At the r2SCAN meta-GGA level, Ti12SnSb3 (space group Pmmm, orthorhombic) shows a formation enthalpy of -0.4 eV/atom.
According to a hydrogen-like model (on r2SCAN's band mass), a gold interstitial defect in Ga7AlO12 (space group P-1, triclinic) (remark: a hydrogen-like estimate) has a donor transition level below the conduction band minimum of 0.04 eV.
According to r2SCAN meta-GGA, B2 IrAl (space group Pm-3m) has a degree of elongation of the equilibrium particle shape of 1, a flatness of the equilibrium crystal habit of 1, a surface energy weighted by Wulff facet area fractions of 1.99 J/m2, a 5 nm particle formation energy of -0.819 eV/atom and a Wadell sphericity of the Wulff polyhedron of 0.92.
According to r2SCAN meta-GGA, a neutral zinc monovacancy in Zr2ZnN (space group Cmcm, orthorhombic) (Zn-rich limit) has an E_form of 2.2 eV.
At the HSE06 hybrid DFT level, Nd5BiTe4 (space group Immm) (remark: 4f levels left out) shows a computed bandgap of 0.0 eV.
According to r2SCAN meta-GGA, KTa2Te4 (space group C2/m, monoclinic) has a volume of 30 Å³ per atom.
At the r2SCAN+rVV10 level, Te3Se(20-3) (space group C2/m, monoclinic) shows an electron work function of 5.0 eV.
At the r2SCAN+rVV10 level, a neutral antimony monovacancy in BiSbTe3 (space group R3m, rhombohedral) (Sb-rich limit) shows an E_form of 1.1 eV.
At the r2SCAN, against HSE06's band edges level, a lithium interstitial defect in magnesium orthogermanate (space group Fd-3m, cubic) shows a donor transition level below the conduction band minimum of 0.72 eV and a deepest defect transition level, from the nearer of the VBM and CBM of 0.72 eV.
According to HSE06 hybrid DFT, Ba2Sc2O5 (space group Ima2) has a formation enthalpy of -3.2 eV/atom.
According to r2SCAN meta-GGA, samarium(III) selenite (space group P-1, triclinic) has a volume of 15 Å³ per atom.
According to a hydrogen-like model (on r2SCAN+rVV10's band mass), a hydrogen interstitial defect in MgHg3S4 (space group P-43m, cubic) (remark: a hydrogen-like estimate) has a deepest defect level from the nearest band edge (DD-RSH-CAM) of 0.01 eV and an interstitial H donor level below the CBM (DD-RSH-CAM) of 0.01 eV.
At the RPBE level, BaMg2GaSi(001) (space group I4mm, tetragonal) shows a ΔE_CO* (RPBE) of -0.81 eV.
According to r2SCAN meta-GGA, Nd4CuTe3 (space group Cmmm) (remark: 4f moments left out; the magnetic order is undecided) has a magnetic moment of 0.1 μB/atom.
According to r2SCAN meta-GGA, TaSi (space group Cmcm) has a volume of 15 Å³ per atom.
At the r2SCAN meta-GGA level, L12 YPd3(111) (space group Pm-3m, cubic) shows an adsorption energy of intact H2S (r²SCAN) of -0.78 eV.
Experiment gives RuSi (P213) a band gap of 0.26 eV (electrical transport). According to GW (G₀W₀@r2SCAN), FeSi-type RuSi (space group P213) (start: r²SCAN) has a computed bandgap of 0.4 eV.
At the HSE06 hybrid DFT level, ThTa2O7 (space group C2/m, monoclinic) shows a computed bandgap of 4.3 eV.
According to r2SCAN+rVV10, InSbSe (space group P2_1/m, monoclinic) has a volume of 29 Å³ per atom.
At the r2SCAN+rVV10 level, Nb3Te(110) (space group Pm-3n, cubic) shows an electron work function of 4.0 eV.
At the r2SCAN meta-GGA level, Sr3In3Al2 (space group Cmcm, orthorhombic) shows a theoretical density of 4.66 g/cm³, an energy above the lowest-energy combination of other phases of 0 meV/atom, an atomization energy per atom of 2.96 eV/atom and a N(EF) of 0.28 per eV per atom.
According to r2SCAN+rVV10, La3SnO6 (space group R-3, rhombohedral) has a formation enthalpy of -3.2 eV/atom.
According to r2SCAN meta-GGA, CaIn2P2(10-10) (space group P6_3/mmc, hexagonal) has an electron work function of 3.4 eV.
At the r2SCAN meta-GGA level, Y3Ir2Si3 (space group Cmcm) shows a theoretical density of 8.03 g/cm³, an energy above the lowest-energy combination of other phases of 9 meV/atom, an atomization energy per atom of 6.15 eV/atom and a N(EF) of 0.45 per eV per atom.
According to r2SCAN meta-GGA, ScZrPb (space group P4/nmm, tetragonal) has a theoretical density of 7.80 g/cm³, an energy above the lowest-energy combination of other phases of -22 meV/atom, an atomization energy per atom of 4.66 eV/atom and a N(EF) of 0.45 per eV per atom.
According to the study of a defect (r2SCAN, against HSE06's band edges), a titanium-on-zirconium substitution in ZrOSe (space group P2_13, cubic) has a defect formation energy E_f (EF at midgap, most favorable chemical potentials) of 0.91 eV.
Experiment gives V2O5 (Pmmn) a smallest direct gap of 2.3 eV (powder, diffuse reflectance). At the HSE06 hybrid DFT level, divanadium pentoxide (space group C2/m, monoclinic) shows a computed lowest direct bandgap of 3.31 eV.
At the HSE06 hybrid DFT level, ZnTiN2 (space group Pna21) shows a p-type Fermi surface complexity factor calculated with the HSE06 hybrid functional of 5.8, a smallest principal hole effective mass (HSE06) of 0.71 m_e, a largest principal hole effective mass (HSE06) of 7.88 m_e, a smallest HSE06-calculated vertical energy distance from the hole band to the next band near the VB edge of 0.00 eV, an assured p-type complexity factor at the HSE06 level of 4.9 and an assured hole density-of-states effective mass (HSE06) of 4.40 m_e.
According to r2SCAN+U, double perovskite Ca2CoTeO6 has a formation enthalpy of -2.3 eV/atom.
When Ba2NdSbO6 (Fm-3m) is measured, the volume is 15.59 Å³/atom (diffraction). According to r2SCAN meta-GGA, Ba2NdSbO6 (space group R-3, rhombohedral) has a volume of 16 Å³ per atom.
According to r2SCAN meta-GGA, Ti6O2N (space group P-31m, trigonal) has a degree of elongation of the equilibrium particle shape of 1.04, a flatness of the equilibrium crystal habit of 1, a Wulff area fraction of the main facet family of 41 %, a surface energy weighted by Wulff facet area fractions of 2.04 J/m2, a 5 nm particle formation energy of -1.593 eV/atom and a Wadell sphericity of the Wulff polyhedron of 0.95.
At the the study of doping limits (r2SCAN+rVV10, against HSE06's band edges) level, wurtzite-kesterite copper zinc silicon selenide shows an EC − EF at the n-type doping limit of 1.25 eV and a p-type Fermi level limit above Ev of 0.18 eV.